Calculated properties

crystal & space group & case & functional & V/N [Å³/atom] & measured \\
\hline
antifluorite GeMg$_2$ & - & - & PET-OMAD-S (machine-learned potential) & 21.4 & - \\
rock-salt ScSe & - & - & rSCAN & 20.3 & volume = 20.09 Å³/atom (diffraction) \\
MnRuP4 & P2/m & - & DFT (r2SCAN) & 14.0 & - \\
ordered MgS$_{0.25}$Se$_{0.5}$Te$_{0.25}$ & P-4m2, No. 115 & -0.8% axial strain in the [110] direction & DFT-PBEsol & 26.8 & - \\
GaInNSb & P4/nmm, No. 129 & - & HISS & 20.0 & - \\
Cd3HgS2Se2 & R3m & - & hybrid DFT (HSE06) & 27.3 & - \\
WP2 & C2/m & +3% uniaxial strain along [100] & DFT (r2SCAN) & 15.0 & unstrained WP2 (C2/m): volume = 14.60 Å³/atom (diffraction) \\
wurtzite GaP & P63mc & -0.75% biaxial strain in the (11-20) plane & DFT (r2SCAN) & 20.0 & unstrained GaP (F-43m): volume = 20.24 Å³/atom (diffraction) \\
F$_6$HfMn & Fm-3m, No. 225 & - & PET-OMat-S (machine-learned potential) & 17.8 & - \\
ordered Cs$_{0.5}$Rb$_{0.5}$H$_2$N & Pm, No. 6 & (001) biaxial strain, ε = -1.5% & PET-MAD-S 1.6+D3(BJ) (machine-learned potential) & 15.6 & - \\
ordered In$_{0.2}$Al$_{0.8}$Sb & I-4m2, No. 119 & (001) biaxial strain, ε = -1.6% & PET-OMAD-S (machine-learned potential) & 29.7 & - \\
C15 TaV$_2$ & Fd-3m, No. 227 & - & SCAN+rVV10 & 14.7 & volume = 15.29 Å³/atom (diffraction) \\